Computed values

| formula | symmetry | theory | average volume per atom [Å³ per atom] | observed |
|---|---|---|---|---|
| Li2FeF5 | Cm | r²SCAN+U | 11 | - |
| NiAs-type ZrTe | - | r²SCAN+rVV10 | 24 | volume 22.49 Å³/atom (diffraction) |